Calculated properties

With G0W0 with spin-orbit coupling, we obtain for SbAsPCl13 (space group Cmc21) a calculated band gap Eg of 4.5 eV.

With DFT-HSE06, we obtain for Ga8Ti8O27S (space group P1) a calculated band gap Eg of 3.7 eV.

With r²SCANh, we obtain for Zn15PbSn8Si8P32 (space group P-4) a calculated band gap Eg of 0.6 eV.

With DFT-HSE06, we obtain for ytterbium protactinium oxide (Yb2Pa2O7) (space group Fd-3m) a calculated band gap Eg of 0.0 eV.

With DFT-r2SCAN, we obtain for yttrium scandium antimonide (YScSb) (space group P4/nmm) a calculated band gap Eg of 0.0 eV.

Calculations on iron tungsten nitride (FeWN2) (space group P63/mmc) with DFT-r2SCAN yield a calculated band gap Eg of 0.0 eV.

Calculations on LiCd4Zn6InS12 (space group P2/m) with DFT-HSE06 yield a calculated band gap Eg of 2.4 eV.

With r²SCAN+rVV10, we obtain for ZnSbO3F (space group Cm) a calculated band gap Eg of 1.5 eV.

Calculations on Ca2BeAs2 (space group Ibam) (start: r²SCAN) with GW (G0W0 from r²SCAN) yield a calculated band gap Eg of 1.7 eV.

With PBE0, we obtain for potassium barium vanadium oxide (KBaVO4) (space group Pnma) a calculated band gap Eg of 6.5 eV.

Calculations on tin oxide (SnO) (space group P4/ncc) with HSE06+D3 yield a calculated band gap Eg of 1.4 eV. In experiments on SnO (P4/nmm), the band gap is 0.7 eV.

Calculations on potassium zinc oxide (K4ZnO3) (space group Cc) with DFT-HSE06 yield a calculated band gap Eg of 3.0 eV.

With DFT-r2SCAN, we obtain for the Re-Mn-Co compound ReMnCo2 (space group Cmcm) a calculated band gap Eg of 0.0 eV.

Calculations on Be(HCO3)2 (space group C2/c) with r²SCAN+rVV10 yield a calculated band gap Eg of 6.4 eV.

Calculations on magnesium zinc gallium selenide (Mg2Zn9GaSe12) (space group Pm) with HSEsol yield a calculated band gap Eg of 0.8 eV.

With DFT-r2SCAN, we obtain for aluminum oxide (Al2O3) (space group C2/c) a calculated band gap Eg of 5.3 eV. Experimentally, Al2O3 (α, R-3c) has a band gap of 8.7 eV (single crystal).